Simulation summary

- triclinic cupric tungstate (P-1): vdW-DF-cx elastic constant C33 184 GPa, elastic constant C44 71.7 GPa, elastic constant C66 72.8 GPa
- δ-caesium lead triiodide: optB86b-vdW volume 44 Å³ per atom; vs lab value: volume 44.39 Å³/atom (293 K, diffraction)
- Ru2Ge3 (P-4c2): r2SCAN volume 15 Å³ per atom; vs lab value: volume 14.76 Å³/atom (diffraction)
- copper(I) chromite (R-3m): r2SCAN+U isotropic shear modulus 61.3 GPa, isotropic Young's modulus 165 GPa, isotropic Poisson's ratio 0.342, elastic constant C11 243 GPa, elastic constant C12 81.8 GPa, elastic constant C13 134 GPa; vs lab value: C11 242 GPa (experimental value quoted from Aktas et al.)
- P12 Pr1 Ru4 (Im-3): MS2 formation energy -0.7 eV per atom
- defect chalcopyrite mercury gallium sulfide (I-4): revPBE+D3 computed least direct gap 1.77 eV; vs lab value: smallest direct gap 2.85 eV (single crystal, 300 K, approximate, onset of direct transitions, Schottky barrier photosensitivity spectrum)
- β-selenium(IV) chloride: revTPSS (remark: it relaxed far from the starting structure) formation energy -0.4 eV per atom; vs lab value: formation enthalpy -183.3 kJ/mol (298 K)
- ytterbium hexaboride (Pm-3m): LDA longitudinal speed of sound 6.86 km/s, transverse speed of sound 3.75 km/s, Debye temperature 524 K; vs lab value: Debye temperature 450 K (diffraction, x-ray)
- Co3 Nb1 (P63mc): HSEsol spin moment of Nb 0.50 μB, spin moment of Co 2.24 μB
- titanium carbosilicide (P63/mmc): r2SCAN isotropic Young's modulus 353 GPa, elastic constant C11 382 GPa, elastic constant C12 90.7 GPa, elastic constant C13 104 GPa, elastic constant C33 372 GPa, elastic constant C44 157 GPa; vs lab value: Young's modulus 320 GPa
- perovskite KCuF3 (I4/mcm): revPBE+D3 (remark: the highest polar mode's) TO phonon at Γ 453 cm⁻¹
- cementite-type Pd3Si: B3LYP lattice constant a 5.931 Å, lattice constant b 7.680 Å, lattice constant c 5.370 Å; vs lab value: a = 5.735, b = 7.555, c = 5.26 Å (diffraction, on the paper's own axes)
- Hg1 S8 Sb4 (C2/c): SCAN volume 25 Å³ per atom; vs lab value: volume 24.06 Å³/atom (diffraction)
- Cu3PS4 (Pmn21): r2SCAN formation energy -0.4 eV per atom
- skutterudite EuOs4Sb12: PBE0 Debye temperature 300 K; vs lab value: Debye temperature 304 K (filled skutterudite, single crystal, calorimetric, with separate Einstein mode)
- YGa (Cmcm): rVV10 magnetic moment 0.0 μB per atom
- dysprosium ferrite orthoferrite: r2SCAN+D3 volume 11 Å³ per atom; vs lab value: volume 11.31 Å³/atom (293 K, diffraction)
- Fe2TiO4 (Imma): PBEsol magnetic moment 0.0 μB per atom; vs lab value: Fe2TiO4 (ulvöspinel, Fd-3m): saturation moment per atom 0.029 μB (in a saturating field, approximate; weak net moment of a nominal antiferromagnet)
- cubic Laves phase LuAl2 (Fd-3m): r2SCAN cohesive energy 4.38 eV per atom
- wurtzite indium mononitride: AM05 elastic constant C33 220 GPa, elastic constant C44 49.3 GPa, elastic constant C66 55.9 GPa; vs lab value: InN (P63mc): C33 265 GPa (film, grazing-incidence inelastic x-ray scattering), C44 55 GPa (film, grazing-incidence inelastic x-ray scattering), C66 58 GPa (film, grazing-incidence inelastic x-ray scattering)
- B12 Ga3 I1 K3 S12 Sm1 (P6322): revPBE+D3 formation energy -0.8 eV per atom
- Hg3 Se4 Tl2 (C2/c): vdW-DF2 volume 34 Å³ per atom; vs lab value: volume 27.26 Å³/atom (293 K, diffraction)
- lithium strontium hexafluoroaluminate (LiSAF): optB86b-vdW volume 13 Å³ per atom
- Au2 V1 (Cmcm): revPBE+D3 formation energy 0.0 eV per atom
- PbCl2-type thorium disulphide: r2SCAN+rVV10 volume 22 Å³ per atom; vs lab value: volume 22.25 Å³/atom (diffraction)
- lanthanum hexaboride (Pm-3m): r2SCAN formation energy -0.6 eV per atom; vs lab value: formation enthalpy -400 kJ/mol (cubic hexaboride)
- Cu1 Ge1 La3 Se7 (P63), using the r2SCAN-rVV10 relaxed structure: HSE06 computed band gap 2.2 eV; vs lab value: band gap 2.0 eV (hexagonal, approximate value)
- aluminium tribromide (P21/c): revPBE (remark: it relaxed far from the starting structure) lattice constant a 8.697 Å, lattice constant b 10.453 Å, lattice constant c 12.072 Å, cell angle β 97.92 degrees
- filled skutterudite LaOs4Sb12: AM05 volume 24 Å³ per atom
- Fe2 Ga1 Mn1 (Fm-3m): optB86b-vdW (remark: in its own antiferromagnetic order) magnetic moment 0.0 μB per atom
- iodine(I) chloride (P21/c): HSE06 (remark: it relaxed far from the starting structure) formation energy -0.2 eV per atom; vs lab value: formation enthalpy -8.44 kcal/mol (α, 298 K)
- halite (common salt), r2SCAN-optimized structure: HISS computed band gap 7.3 eV; vs lab value: band gap 8.5 eV (NaCl structure, approximate value)